GaSe2 [No. 4]
functional: r2SCAN+D4
mass density: 4.64 g/cm³

TiTeSe [No. 216]
functional: r2SCAN meta-GGA
calculated bandgap energy: 0.0 eV

PbCs2F4 [No. 41]
functional: r2SCAN meta-GGA
high-frequency relative permittivity: 2.51
frequency of the lowest-lying optic mode at the zone centre: 32 cm-1
top of the phonon spectrum at Γ with the LO–TO correction applied: 408 cm-1
average polar-mode frequency ⟨ω⟩: 96 cm-1

CaO (calcium oxide) [No. 194]
functional: r2SCAN+rVV10
enthalpy of formation: -3.2 eV/atom
experimental value: CaO (lime, Fm-3m): formation enthalpy -634.92 kJ/mol, or -3.2903 eV/atom (298.15 K)

Al2IrLi [No. 225]
functional: DFT (PBEsol)
phonon contribution to the resistivity at T = 300 K along the best-conducting axis: 9.62 micro-ohm cm
ρ_max/ρ_min over crystal directions: 1.00
phonon-limited electrical resistivity at 77 K from the Ziman formula: 1.42 micro-ohm cm
phonon-limited (1/ρ)(dρ/dT) at T = 300 K: 0.38 % per K
electron mean free time in the Drude model at 300 K: 10.1 fs
Drude plasma frequency ωp from PBEsol: 7.09 eV

LuBiB2O6 [No. 148]
functional: r2SCAN meta-GGA
calculated bandgap energy: 4.4 eV

Sr2TlSbO6 [No. 146]
functional: a calculation of effective masses (r2SCAN on HSE06's structure, without spin-orbit coupling)
effective hole mass mh* along the direction of smallest mass: 9.96 m0
effective hole mass mh* along the direction of largest mass: 13.18 m0
VB1–VB2 splitting at the VBM: 0.17 eV
minimum CB to CB+1 separation ΔE_min around the CBM: 3.36 eV
minimum energy spacing between the highest and second-highest valence bands near the band edge: 0.00 eV

Be2GeO4 [R-3]
functional: r2SCAN+rVV10
enthalpy of formation: -2.5 eV/atom

BiPd2Sb [No. 187], wavelength: 633, thickness: 10
functional: DFT (PBEsol)
minimum plasma frequency over polarization directions: 6.47 eV
R at 633 nm: 72 %
LSPR quality factor −ε′/ε″ (λ = 633 nm): 1.00
lightness index L*: 85
redness (a*): 0.00
yellowness (b*): 9

cadmium silicon phosphide chalcopyrite
functional: HSE06 hybrid DFT
magnetic moment per atom: 0.0 μB per atom

LuBa2RbS4 [No. 65]
functional: r2SCAN meta-GGA
high-frequency relative permittivity: 4.51

SnRuTiMg [No. 216]
functional: r2SCAN meta-GGA
mass density: 7.36 g/cm³
decomposition energy (negative if stable): 179 meV atom⁻¹
atomization energy per atom: 4.33 eV/atom

LaRa2I2Br5 [No. 11]
functional: r2SCAN+rVV10
low-frequency dielectric constant: 12

Na3Sm2B3O9 [No. 46]
functional: DFT (PBEsol)
enthalpy of formation: -2.7 eV/atom

Al3MoB8 [No. 65]
functional: r2SCAN meta-GGA
mass density: 4.29 g/cm³
decomposition energy (negative if stable): 38 meV atom⁻¹
density of states at the Fermi level: 0.12 per eV per atom

ZnWO4 [P2/c]
functional: r2SCAN meta-GGA
low-frequency dielectric constant: 18
experimental value: static permittivity 15 (microwave permittivity)

TlBO3 [No. 167]
functional: HSE06 hybrid DFT
calculated direct band gap: 2.79 eV

K2PdCl4 (potassium tetrachloropalladate(II)) [No. 123]
functional: r2SCAN+rVV10
average volume per atom: 28 A^3/atom
experimental value: volume 28.77 Å³/atom (diffraction)

Pd7Eu4Ge6 [No. 229]
functional: r2SCAN meta-GGA
mass density: 8.97 g/cm³
decomposition energy (negative if stable): 66 meV atom⁻¹
atomization energy per atom: 4.30 eV/atom
density of states at the Fermi level: 0.83 per eV per atom

Ge2SeS [Pmc21]
functional: an independent-particle absorption spectrum (r2SCAN, shifted to HSE06's gap)
remark: by direct transitions alone, 0.65 eV above the indirect gap
absorption onset (α = 1 μm⁻¹): 2.20 eV

BeF2 (beryllium fluoride) [No. 217]
functional: DD-RSH-CAM
calculated bandgap energy: 16.5 eV

ThRe2Si2 [Imma]
functional: PET-OMat, quasi-harmonic to first order (on a structure that the potential relaxed and DFT didn't)
orientationally averaged coefficient of linear thermal expansion α at 300 K from a machine-learned interatomic potential: 6.5 ppm/°C
average coefficient of linear thermal expansion between 300 and 1000 K from a machine-learned interatomic potential: 7.0 ppm/°C
MLIP-predicted mode-averaged Gruneisen parameter at T = 300 K: 1.47
linear thermal expansion coefficient along the a axis at 300 K from a machine-learning potential: 5.7 ppm/°C
b-axis CTE at 300 K (ML potential): 6.6 ppm/°C
MLIP-predicted c-axis CTE at 300 K: 7.4 ppm/°C

Nb3HgS6 [No. 187], wavelength: 555, thickness: 200
functional: r2SCAN meta-GGA
yellowness (b*): -1
chroma C*: 8
solar absorptivity of a planar surface: 63 %
visible light transmission (VLT) at 200 nm film thickness: 0.0 %
hyperbolic window width ΔE: 0.19 eV
variation of reflectance R with polarisation at 555 nm: 7 points

MgPd2Cu [Fm-3m]
functional: r2SCAN meta-GGA
line resistivity at 8 nm linewidth and 300 K (square cross-section, r2SCAN): 32.3 micro-ohm cm